Computed values

- K3PaU2O9 (P-3m1): r²SCAN U-projected spin moment magnitude from a calculation with spin-orbit coupling 0.85 μB
- Sr6MnO8 (Fm-3m): r2SCAN+U mean Mn spin magnetic moment including the spin polarization it induces 3 μB
- lanthanum fluorocarbonate (P-62m): r2SCAN shifted to the HSE06 gap long-wavelength refractive index 1.70, optical permittivity ε_opt 2.88, index of refraction at 589 nm 1.71, Δn (long-wavelength limit) 0.083, optical anisotropy Δn (589 nm) 0.087, Abbe's number 69
- barium fluorosilicate (R-3m): HSE06 calculated smallest direct gap 10.07 eV, bandgap calculated with spin–orbit coupling (SOC) 9.84 eV
- Y6MgSe8 (Fm-3m): r2SCAN+rVV10 interband contribution to ε_2 at 0.5 eV 1.2, interband contribution to ε_2 at 0.75 eV 0.56, interband contribution to ε_2 at 1 eV 0.48, interband contribution to ε_2 at 1.25 eV 1.5, interband contribution to ε_2 at 1.5 eV 3.8, interband contribution to ε_2 at 2 eV 1.6
- Fr2YbAgCl6 (Fm-3m): r2SCAN+rVV10 abs(C_Q) for Cl 14.4 MHz, frequency of the uppermost Cl NQR line 7.21 MHz
- CsPbVI6 (P1): r2SCAN+U+rVV10 V-projected spin moment magnitude from a calculation with spin-orbit coupling 2.01 μB, total m_s (with SOC) 2.01 μB per formula unit
- Fr4HfS4 (I-42m): r2SCAN+rVV10 average net Bader charge per Fr atom 0.80 e, average net Bader charge per Hf atom 2.06 e, average net Bader charge per S atom -1.32 e
- CsHgInF6 (Imma): r²SCAN abs(C_Q) for In 131 MHz, frequency of the uppermost In NQR line 21.8 MHz
- Sr3Mg2Zn7 (R-3m): r²SCAN L* value 87, CIELAB a* (+ red, − green) 1, CIELAB yellow-blue coordinate b* 7, CIE 1976 a,b chroma 7
- PaPd6Tl (P4/mmm): r²SCAN ω_p 2.27 eV, root-mean-square Fermi velocity 4.95 ×10⁵ m/s, resistivity–mean free path product (ρλ) 49.2 ×10⁻¹⁶ Ω m², minimum plasma frequency 1.57 eV, highest plasma frequency ω_p in any direction 2.55 eV, ρλ along the most favorable axis 40.0 ×10⁻¹⁶ Ω m²
- Cu2MgInS4 (I-42m): r²SCAN saturation magnetization 0.036 T, spin polarization of the density of states at the Fermi level -36 %
- CaCu2F8 (I422): r²SCAN bulk modulus 39 GPa
- CsAs2Se4 (P-1): r2SCAN+rVV10 average net Bader charge per Cs atom 0.78 e, average net Bader charge per As atom 0.59 e, average net Bader charge per Se atom -0.49 e
- BaLuCuSe2S (Cmcm): r²SCAN effective electron mass in the a direction 0.30 m_0, m_e* along b 0.67 m_0, effective electron mass in the c direction 0.82 m_0
- MnHCO3 (P21/c): r2SCAN+U+rVV10 effective mass of electrons 6.70 m_0
- RbLi2AsSe4 (I-42m): r2SCAN+rVV10 energy separation between the two highest valence bands 0.04 eV
- Ti2NbFe5B2 (P4/mbm): r²SCAN ratio of absorption cross-section to particle volume for a small sphere suspended in water at wavelengths of 400 to 700 nm 7.8 μm²/μm³, ratio of absorption cross-section to particle volume for a small sphere suspended in water at wavelengths of 700 to 1350 nm 1.8 μm²/μm³
- V4CuAlC2 (P-6m2): r²SCAN interband contribution to ε_2 at 3 eV 13, interband contribution to ε_2 at 5 eV 14
- LaVSn3 (P6_3/mmc): r²SCAN ω_p 0.75 eV, root-mean-square Fermi velocity 3.07 ×10⁵ m/s, resistivity–mean free path product (ρλ) 299 ×10⁻¹⁶ Ω m², minimum plasma frequency 0.64 eV, highest plasma frequency ω_p in any direction 0.80 eV, ρλ along the most favorable axis 254 ×10⁻¹⁶ Ω m²
- Ca3GeBr2 (Immm): r2SCAN with spin–orbit coupling magnitude of the valence-band spin splitting 0.00 meV, spin-splitting coefficient α_VB 0.00 eV Å, CB spin splitting 0.00 meV, SOC-induced spin-splitting parameter α (conduction band) 0.00 eV Å
- η-Ti4Cu2O: r²SCAN V/N 13.2 Å³ per atom [expt.: volume 13.35 Å³/atom (diffraction)]
- Y4CuS2 (Cmcm): r²SCAN minimum Y–S interatomic distance 2.72 Å, minimum Y–Cu interatomic distance 2.85 Å
- L10 MgIn: r²SCAN reflectivity (450 nm) 83 %, reflectivity (550 nm) 85 %, reflectivity (633 nm) 81 %, reflectivity (650 nm) 80 %